* Ba2PdPtS12 in P-1: DFT-r2SCAN cell volume per atom 30.0 Å3/atom
* ZrF4 (zirconium tetrafluoride) in P21/c: DFT-HSE06 cell volume per atom 12.1 Å3/atom; vs experiment: ZrF4 (P42/m): volume = 12.04 Å³/atom (293 K, diffraction)
* BiSb7S12 in Pm: rev-vdW-DF2 cell volume per atom 24.3 Å3/atom
* BaPb3SeS3 in I4/mmm: DFT-PBEsol cell volume per atom 28.0 Å3/atom
* Al4Zr4Te3Se in I4mm: DFT-PBEsol cell volume per atom 21.9 Å3/atom
* barium hafnium zirconium sulfide (Ba2HfZrS6) in P4mm: TM cell volume per atom 24.8 Å3/atom
* Ag4BiSb3O4S4 in I4mm: rev-vdW-DF2 cell volume per atom 17.1 Å3/atom
* Zr4Sn2CN in P-3m1: DFT-PBEsol cell volume per atom 17.2 Å3/atom
* intermetallic Ag4AuSn in C2/m: DFT-PBEsol cell volume per atom 17.6 Å3/atom
* gold silver sulfide (AuAg2S2) in I4/mmm: DFT-PBEsol cell volume per atom 19.8 Å3/atom
* Zr8CN2 in C2/m: DFT-PBEsol cell volume per atom 17.4 Å3/atom
* Pb2CdS2Se in P1: DFT-HSE06 cell volume per atom 27.2 Å3/atom